Compound, Space group, Case, Functional, Remark, Result, lab value
CsLi2Sb, R-3m, -, MACE-MPA-0+D3(BJ) (machine-learned potential), -, lowest optical-branch frequency at the BZ center (negative for an imaginary mode) 35.50 cm⁻¹, -
Ga3PAs2, P3m1, -, PBEsol, -, calculated energy gap 0.76 eV, -
MgCdZn2S4, Cm, "(001) biaxial strain, ε∥ = +2.4%, ε⊥ = 0", HISS, -, calculated smallest direct gap 3.412 eV, -
AlB2-type erbium disilicide, -, -, PBEsol, not the ground state, magnetic moment 0.77 Bohr magnetons per atom, -
CaNi2InZn2, P-3m1, -, MACE-MPA-0 (machine-learned potential), -, second-order elastic constant C44 27.81 GPa; Poisson's ratio (Voigt–Reuss–Hill average) 0.289; polycrystalline P-wave velocity 4.155 km/s; polycrystalline transverse sound velocity 2.262 km/s; elastic-constant Debye temperature TD 287.2 K, -
SrTi2Pt2, I4/mmm, -, PBEsol, -, E_form -0.74 eV per atom, -
SnTiO3, P2_1/m, -, LDA, doubtful: it includes the strain energy of another functional's geometry, E_form -2.59 eV per atom, -
AlB2-type chromium diboride, P6/mmm, "(11-20) biaxial strain, ε∥ = +2.25%, ε⊥ = 0", PBEsol, -, mean density of states in a window of roughly ±0.2 eV centred on EF 0.892 states/eV per atom; mean carrier speed at the Fermi energy 2.524 10⁵ m/s; near-EF spin polarization 54.89 %; maximum local spin moment 0.847 Bohr magnetons; strain energy per atom 13.41 meV atom⁻¹; average of the two in-plane principal stresses (tension taken as positive) 12.13 GPa, "unstrained CrB2 (hexagonal C32 (AlB2-type), P6/mmm): ordered moment = 0.5 μB (single crystal, for Cr, neutron scattering)"
Ca4AuZn, P4/mmm, -, PBEsol, -, volume 28.6 A^3/atom, -
aluminium selenide, Cc, biaxially strained by +1% in the (001) plane, HSE06, -, volume 25.9 A^3/atom, unstrained Al2Se3 (Cc): volume = 24.63 Å³/atom (diffraction)
RhPd5, P4/mmm, biaxially strained by -3% in the (100) plane, HSE06, -, calculated energy gap 0.00 eV, -
Nb2PtNi, P4/mmm, -, HSEsol+SOC, -, volume 14.7 A^3/atom, -
GeAl2ZrO6, P-3m1, -, TM, -, volume 11.3 A^3/atom, -
HgGaAsS, R3m, -, PBEsol, -, "lowest optical-branch frequency at the BZ center (negative for an imaginary mode) 34.16 cm⁻¹; κl,avg (300 K) 3.869 W/(m K); phonon thermal conductivity perpendicular to the c-axis at 300 K 4.494 W/(m K); average lattice thermal conductivity of the isotopically pure crystal at 300 K 3.898 W/(m K)", -
IrNiGe, P4/nmm, -, LDA, -, mean density of states in a window of roughly ±0.2 eV centred on EF 0.906 states/eV per atom, -
BaCa3O4, Pm-3m, -, LDA, doubtful: it includes the strain energy of another functional's geometry, "energy of mixing ΔE_mix (reference states: BaO and CaO, both in space group Fm-3m) 196.1 meV atom⁻¹", -
BeCdGe2As4, I-4, -, rev-vdW-DF2, -, calculated smallest direct gap 0.314 eV, -
InGa2P3, I-4m2, biaxially strained by +1.5% in the (001) plane, r2SCAN, -, lattice parameter a 4.010 angstrom; lattice constant c 16.65 angstrom; density 4.306 g/cm3; average nearest-neighbor distance 2.415 angstrom; shortest Ga–neighbor distance in the first coordination shell 2.391 angstrom; longest Ga–neighbour distance in the first coordination sphere 2.398 angstrom, -
MoPt5, Cmmm, in the FePt5 lattice, PBEsol, -, lowest optical-branch frequency at the BZ center (negative for an imaginary mode) 106.6 cm⁻¹, -
InAlMo2O8, P-3m1, +0.5% biaxial strain in the (0001) plane, PET-OMAD-S (machine-learned potential), -, strain energy per atom 0.407 meV atom⁻¹; average of the two in-plane principal stresses (tension taken as positive) 0.810 GPa, -
SrCd2PbTeSe3, Pm, -, vdW-DF3-opt1, -, me* 0.30 m₀, -
In5AlN3P3, P3m1, -, HSE06, without LO-TO splitting, highest optical phonon frequency at Γ 706 cm⁻¹, -
Ga4PAsSb2, Pmm2, -, AM05, without LO-TO splitting, highest optical phonon frequency at Γ 321 cm⁻¹, -
CaAl2Si2-type BaMg2As2, P-3m1, -, PET-OMAD-S (machine-learned potential), -, "κl,avg (300 K) 4.816 W/(m K); phonon thermal conductivity perpendicular to the c-axis at 300 K 5.066 W/(m K); κL,c(300 K) 4.317 W/(m K); average lattice thermal conductivity of the isotopically pure crystal at 300 K 4.865 W/(m K)", -
Ti2Te, P63/mmc, on the lattice of Pt2Te, MACE-MPA-0 (machine-learned potential), without LO-TO splitting, highest optical phonon frequency at Γ 278 cm⁻¹, -
BaSr2Cu3O6, C2/m, -, MACE-MPA-0 (machine-learned potential), -, polycrystalline transverse sound velocity 3.209 km/s; elastic-constant Debye temperature TD 437.7 K, -
Sn2SeTe, R-3m, -, r²SCAN0, -, volume 29.6 A^3/atom, -
Ru2PtGa4, I4/mmm, -, AM05, -, calculated energy gap 0.00 eV, -
beta-wolfram, -, +1% uniaxial strain parallel to [110], optB88-vdW, -, mean density of states in a window of roughly ±0.2 eV centred on EF 0.321 states/eV per atom, -
RuGa2, Fddd, at 3 GPa, HSE06, -, calculated energy gap 0.58 eV, RuGa2 (Fddd) at ambient pressure: band gap = 0.42 eV
NaAlPb2O6, R3, -, MACE-MPA-0 (machine-learned potential), -, B0 100 GPa, -
VMoSiGe, Pmm2, -, PBEsol, -, B0 186 GPa, -